Simulation summary

formula & symmetry & case & method & remark & result & experiment \\
\hline
Mg1 O2 Zn1 & C2/m, no. 12 & +3% biaxial strain in the (001) plane & PBEsol & - & mean electron mass 0.25 m_e & - \\
NaCl-type GaN & - & - & PBE0 & - & theoretical smallest direct gap 4.751 eV & GaN (wurtzite, P63mc): band gap = 3.44 eV (300 K) \\
Mg1 S1 & P6$_{3}$mc, no. 186 & - & PBEsol & - & mean electron mass 0.25 m_e & - \\
Hg3 S5 Te1 Zn3 & P3m1, no. 156 & - & Stillinger-Weber (force field) & - & volume 23.8 Å³/atom & - \\
C1 Si1 Sn1 Ta1 & R3m, no. 160 & - & rev-vdW-DF2 & - & density 8.670 g/cm³; mean distance to the nearest neighbour 2.159 Å; lattice constant a 3.081 Å; lattice constant c 23.75 Å; mean distance from the Ta site to its 7 nearest neighbours 2.982 Å & - \\
Ga2 Se1 Te3 Tl2 & Cmmm, no. 65 & - & PET-OMAD-S (machine-learned potential) & - & energy of formation -0.37 eV/atom & - \\
delafossite CuRhO$_{2}$ & - & - & r²SCAN & - & mean electron mass 0.56 m_e & - \\
In1 N2 Sc1 & P4/mmm, no. 123 & - & PET-OMat-S+D3(BJ) (machine-learned potential) & - & lowest optical phonon at the zone centre (negative if imaginary) 157.9 cm⁻¹ & - \\
Ge1 S4 Sn1 & P$\bar{3}$m1, no. 164 & - & LDA & doubtful: it includes the strain energy of another functional's geometry & energy of formation -0.41 eV/atom & - \\
C1 Si3 & P$\bar{4}$m2, no. 115 & - & PET-OMat-S (machine-learned potential) & - & shear modulus (Hill average) 75.67 GPa; Young's modulus (Hill average) 188.6 GPa; elastic constant C11 202.3 GPa; elastic constant C12 58.82 GPa; elastic constant C13 96.11 GPa; elastic constant C33 216.1 GPa & - \\
Al1 H3 & R$\bar{3}$c, no. 167 & -1.6% biaxial strain in the (0001) plane & r²SCAN & - & volume 8.1 Å³/atom & unstrained Al1 H3 (Pnnm): volume = 9.52 Å³/atom (293 K, diffraction) \\
hexagonal Ni2In & P63/mmc & - & PBEsol & doubtful & density of states within about 0.2 eV of the Fermi level 0.673 states/eV per atom & - \\